formula, space group, functional, volume [Å^3/atom], experimental value
Nb₄N₅ (niobium nitride), I4/m, r2SCAN+rVV10, 11.2, volume 11.28 Å³/atom (diffraction)
Pt5Cu4, I4/mmm, r2SCAN meta-GGA, 13.8, -
BaCaSi (barium calcium silicide), Pnma, r2SCAN meta-GGA, 33.1, -
Y₂InGaGe (yttrium indium gallium germanide), Pmc2₁, r2SCAN meta-GGA, 22.6, -